DFT results

cubic strontium aluminum technetium oxide SrAlTcO₆ (F-43m, No. 216) / PBEsol / high-frequency relative permittivity 7.50 / wavenumber of the lowest optical phonon at the Γ point 86 cm⁻¹ / highest zone-centre phonon wavenumber with the longitudinal-optical (LO) correction 875 cm⁻¹ / wavenumber span over which the real part of the dielectric function ε_1 is negative, within 770 to 1250 cm⁻¹ 27 cm⁻¹
trigonal SbTe₂ (P-3m1, No. 164) / r²SCAN / RMS Fermi velocity v_F,rms 6.98 10⁵ m/s / r2SCAN Drude plasma frequency averaged in the layer plane 4.67 eV
RaTeI (Pma2) / r2SCAN+rVV10 / net magnetization 0.00 μB per atom
tetragonal KBiOF₂ (P4/nmm, No. 129) / r²SCAN / volume per atom 16.3 Å^3/atom
Fe4ZnB4 (Immm) / PBEsol, Reuss's bound at 300 K / PBEsol-calculated K_Reuss at 300 K 221.2 GPa
SrPd2Cd2 (P4/nmm) / r²SCAN / net magnetization 0.00 μB per atom
monoclinic yttrium tungsten oxide Y₂WO₆ (P2/c, No. 13) / r2SCAN+rVV10 / density 6.85 g/cm3 / decomposition energy ΔE_d (compound minus competing phases) -69 meV per atom / crystal binding energy relative to isolated atoms 7.17 eV/atom; vs experiment: Y2WO6 (P21/m): density 6630 kg/m³
cubic palladium cadmium antimonide PdCdSb (F-43m, No. 216) / r2SCAN+rVV10 / volume per atom 21.6 Å^3/atom
LiCl (P63mc) / r²SCAN / volume per atom 20.4 Å^3/atom; vs experiment: LiCl (Fm-3m): volume 17.00 Å³/atom (diffraction)
tetragonal titanium telluride Ti₅Te₄ (I4/m, No. 87) / r²SCAN / bandwidth of hyperbolic dispersion 0.00 eV / C*_ab 6 / L* colour parameter 70 / a* 1 / b* component in CIE L*a*b* color space 6 / smallest principal plasma frequency ħω_p 2.04 eV
tetragonal SrNd₃ON₃ (P4/mmm, No. 123) / r²SCAN / volume per atom 17.2 Å^3/atom
monoclinic BaCuTeF (P2₁/m, No. 11) / r²SCAN / density 6.26 g/cm3 / crystal binding energy relative to isolated atoms 4.41 eV/atom